DFT results

When tetragonal germanium(IV) sulfide [I-42d, no. 122] is calculated with r2SCAN+D3(BJ), the E_f is -0.5 eV/atom. In experiments on GeS2 (P21/c), the formation enthalpy is -125 kJ/mol (at 298 K, by fluorine bomb calorimetry). When SnSiGe2 [R3m, no. 160] is calculated with AM05, the average DOS within approximately ±0.2 eV of the Fermi level is 0.042 states/eV per atom. We ran HSE12s on cubic perovskite MoBaO3 and found that its V/N is 13 Å^3/atom. When Pb2Fe [P42/mnm, no. 136] is calculated with rVV10 (remark: not the ground state; doubtful: it includes the strain energy of another functional's geometry), the E_f is 0.5 eV/atom. When iron platinum [Fddd, no. 70] is calculated with DFT-HSE06, the theoretical energy band gap is 0.0 eV. When FePt (P4/mmm) is measured, the band gap is 0 eV (metallic, no gap). We ran DFT (LDA) on molybdic oxide [P63, no. 173] (+2.4% biaxial strain parallel to (10-10)) and found that its theoretical energy band gap is 2.3 eV. Experiment gives unstrained MoO3 (α, orthorhombic) a band gap of 3.0 eV (bulk, approximate value). We ran DFT-PBEsol on Mg2Ni3PdAl2 [I4mm] and found that its theoretical energy band gap is 0.0 eV. When strontium pyroantimonate [Imma, no. 74] (-1.6% biaxial strain parallel to (001)) is calculated with DFT-HSE06, the theoretical energy band gap is 3.5 eV. Experimentally, unstrained Sr2Sb2O7 (weberite, Imma) has a band gap of 4.0 eV. When La2MgSiO6 [C2/m, no. 12] is calculated with MACE-MPA-0 (machine-learned potential), the frequency of the lowest Γ-point optical mode (negative values denote imaginary frequencies) is 28.42 1/cm. When Sc2LaF3At6 [Cm, no. 8] is calculated with HSE06+D3(BJ), the frequency of the lowest Γ-point optical mode (negative values denote imaginary frequencies) is 49.46 1/cm. When InIrHfMg [F-43m, no. 216] is calculated with WC, the direction-averaged hole mass m_h (harmonic mean) is 0.557 m_e. We ran DFT-PBEsol on Ba3SnTe4 [Pm-3m] and found that its m_e* is 0.14 m_e. We ran HISS on Ga2InZr [I-4m2, no. 119] and found that its frequency of the lowest Γ-point optical mode (negative values denote imaginary frequencies) is 84.39 1/cm. We ran DFT-PBEsol on Cu3FrS2 [P-3m1, no. 164] and found that its direction-averaged hole mass m_h (harmonic mean) is 0.636 m_e, its G_Hill is 9.44 GPa, its E_Hill is 24.35 GPa, its C11 is 37.64 GPa and its C12 is 12.29 GPa. When GaPdMo [P-6m2, no. 187] is calculated with DFT-PBEsol, the electrical resistivity at 300 K is 45 μΩ·cm. We ran DFT-PBEsol on In3AlSc2Se6 [Cm, no. 8] and found that its average distance between Sc and its 6 nearest neighbours is 2.692 Å and its average distance between Al and its 6 nearest neighbours is 2.585 Å.